MgLu2GeO6 (space group R3, no. 146) by DFT (r2SCAN) -> cell length a 5.329 Å, unit-cell edge length c 13.51 Å, density 8.137 g/cm3, mean distance to the closest neighbouring atom 1.972 Å, minimum distance from O to its nearest neighbors 1.880 Å, longest O bond length in the first coordination shell 2.310 Å
Mo2Nb2CN3 (space group Pmm2, no. 25), on the lattice of Ta2Nb2CN3 by SCAN -> density of states within about 0.2 eV of the Fermi energy 0.277 states/eV per atom
NaBaOH (space group P4/nmm, no. 129) by DFT (LDA) -> calculated direct gap E_g,dir 1.854 eV
Ga4AlN5 (space group R3m) by DFT-PBEsol (remark: without LO-TO splitting) -> highest Γ-point phonon frequency 772 cm^-1
Sr2HfZrP4 (space group P2/m, no. 10) by hybrid DFT (HSE06) -> calculated band-gap energy 0.00 eV
B2 RuAl, -3.6% uniaxial strain along [001] by rev-vdW-DF2 -> mean atomic volume 13.2 Å3/atom; vs observed: unstrained RuAl (Pm-3m): volume 13.39 Å³/atom (diffraction)
AuInTe4 (space group C2/m, no. 12), +3% biaxial strain in the (001) plane by DFT (r2SCAN) (remark: doubtful: the cell's symmetry or starting geometry may have kept it from a lower structure) -> mean atomic volume 29.8 Å3/atom
SnIn2Se4 (space group R-3m, no. 166) by DFT (r2SCAN) (remark: doubtful: it includes the strain energy of another functional's geometry) -> formation enthalpy -0.58 eV per atom
ScCo4Zn (space group F-43m), +4.5% uniaxial strain along [111] by DFT-PBEsol -> mean atomic volume 12.6 Å3/atom
NbW (space group Fd-3m, no. 227), -1% uniaxial strain along [001] by PET-OMat-S (machine-learned potential) -> mean atomic volume 17.0 Å3/atom
cadmoselite (CdSe), -0.8% biaxial strain in the (11-20) plane by DFT-PBEsol -> lowest zone-centre optic mode frequency (negative when imaginary) 28.73 cm^-1, direction-averaged lattice contribution to the thermal conductivity at 300 K 7.104 W/m·K, phonon thermal conductivity κ_ph in the plane normal to c at 300 K 6.890 W/m·K, lattice thermal conductivity κ_L along c at 300 K 7.531 W/m·K, average lattice thermal conductivity of the isotopically pure crystal at 300 K 7.297 W/m·K; vs observed: CdSe (hexagonal, P63mc): thermal conductivity 6.9 W/(m K) (single crystal, along c, undoped); unstrained CdSe (P63mc): thermal conductivity 9 W/(m K) (295 K); unstrained CdSe (hexagonal, point group 6mm, P63mc): thermal conductivity 6.2 W/(m K) (single crystal, in the basal plane, 293 K)
PbCdSTe (space group P3m1, no. 156) by DFT-PBEsol (remark: without LO-TO splitting) -> highest Γ-point phonon frequency 241 cm^-1
NbIr2Ga (space group I4/mmm) by MS1 -> calculated band-gap energy 0.00 eV
AlBiO4 (space group P3121, no. 152) by vdW-DF2 -> mean atomic volume 16.7 Å3/atom
Zr3MoSi2 (space group Fmm2, no. 42) by DFT (r2SCAN) -> density of states within about 0.2 eV of the Fermi energy 0.600 states/eV per atom, Drude plasma energy ħω_p averaged over directions 3.516 eV, ρ × λ (directional average) 15.67 10⁻¹⁶ Ω m²
WO3 (space group Pbcn), +1% uniaxial strain along [100], other dimensions held by hybrid DFT (HSE06) -> calculated direct gap E_g,dir 2.806 eV, elastic strain energy 0.434 meV per atom, uniaxial stress (tension positive) 1.486 GPa; vs observed: unstrained WO3 (P21/c): smallest direct gap 3.5 eV (direct optical gap, photoelectrochemical)